compound & space group & case & functional & remark & result & experiment \\
\hline
ScNb$_3$C$_2$P$_2$ & #156 & - & r2SCAN+rVV10+SOC & - & near-Fermi-level density of states (DOS, window half-width ≈ 0.2 eV) 0.221 states/eV per atom & - \\
Y$_3$ScO$_6$ & #148 & at 4 GPa & r²SCAN & - & volume per atom 13.8 Å³ per atom & - \\
delta-GaSe & P63mc & - & HSE06+D3 & - & a-axis length 3.763 angstrom; cell length c 32.86 angstrom; D$_{calc}$ 4.903 g/cm³; mean nearest-neighbour (NN) spacing 2.454 angstrom; shortest Se nearest-neighbour distance 2.458 angstrom; longest Se bond length in the first coordination shell 2.459 angstrom & a = 3.755, c = 31.99 Å (4-layer polytype, crystal structure determination); GaSe (hexagonal): density 5.03 g/cm³ (300 K) \\
Mg5In & Amm2 & - & PET-OMAD-S (machine-learned potential) & - & Hill shear modulus 17.31 GPa; Hill-averaged Young's modulus 45.07 GPa; isotropic Poisson ratio (VRH) 0.301; polycrystalline P-wave velocity 4.561 km/s; aggregate shear-wave velocity V$_S$ 2.432 km/s; elastic-constant Debye temperature T$_D$ 287.2 K & - \\
VMo2TaSe8 & P3m1 & - & rev-vdW-DF2 & - & near-Fermi-level density of states (DOS, window half-width ≈ 0.4 eV) 0.327 states/eV per atom; spin polarization ratio near the Fermi energy -9.53 %; maximum atom-resolved spin moment 0.858 μB & - \\
C$_2$Cl$_4$N$_3$P & #63 & at 1.5 GPa & HSE06+D3 & - & computed band gap 4.78 eV & - \\
PtAg2Au2 & Cm & - & GGA-PBEsol & - & near-Fermi-level density of states (DOS, window half-width ≈ 0.2 eV) 0.310 states/eV per atom & - \\
Y3CuAg2Sn3 & P-62m & - & vdW-DF3-opt1 & - & computed band gap 0.00 eV & - \\
MgGa$_2$SSe$_3$ & #1 & +2% uniaxial strain along [001] & r²SCAN & - & energy difference ΔE with respect to the unstrained lattice 1.695 meV per atom; applied uniaxial stress (σ > 0 for tension) 1.176 GPa & - \\
Ca$_6$SiGeO$_2$ & #123 & - & r²SCAN & - & Hill shear modulus 55.59 GPa; Hill-averaged Young's modulus 130.0 GPa; single-crystal elastic constant C11 142.3 GPa; single-crystal elastic constant C12 26.93 GPa; single-crystal elastic constant C13 26.98 GPa & - \\
InGaCrAlO$_6$ & #146 & spins up-up-down & HSE & - & maximum atom-resolved spin moment 2.427 μB; E − E(FM start) -0.375 meV per Cr atom & - \\
Ti$_3$Nb$_4$N$_7$ & #166 & - & GGA-PBEsol & - & volume per atom 10.0 Å³ per atom & - \\
UHf$_2$O$_6$ & #12 & - & r²SCAN & - & E$_f$ -3.81 eV/atom & - \\
Pt$_3$Ni$_5$Ge$_3$Si$_5$ & #8 & - & HSE & - & computed band gap 0.00 eV & - \\
Hg$_2$GeS$_4$ & #121 & - & GGA-PBEsol & - & E$_f$ -0.29 eV/atom & - \\
BaNi$_4$O$_7$ & #176 & on the lattice of BaFe4O7 & r²SCAN & doubtful & computed band gap 0.00 eV & - \\
C2A & #46 & at 8 GPa & PBEsol0 & - & computed band gap 6.16 eV & - \\
Sc$_8$Ru$_6$CoRh & #65 & - & MS1 & - & near-Fermi-level density of states (DOS, window half-width ≈ 0.4 eV) 0.644 states/eV per atom & - \\
ZnCdS$_4$ & #14 & - & r²SCAN & doubtful & conduction-band effective mass 0.52 mₑ & - \\
CoGeO3 & R32 & no spin & rSCAN & doubtful: it includes the strain energy of another functional's geometry & total energy with respect to the ferromagnetically initialised solution 1216 meV per Co atom & - \\
Cs2NaLi2Br5 & P1 & - & evGW0@r2SCAN & - & computed direct band gap 7.093 eV & - \\
C$_4$H$_6$N$_2$O$_4$ & #2 & at 1 GPa & rVV10 & - & computed band gap 2.92 eV & - \\
silver(I) dicyanamide & #62 & +1.2% biaxial strain in the (100) plane & r²SCAN & - & computed direct band gap 4.008 eV & - \\
beta-PbO & Pbcm & +1.2% biaxial strain in the (100) plane & revTPSS & - & conduction-band effective mass 0.33 mₑ & - \\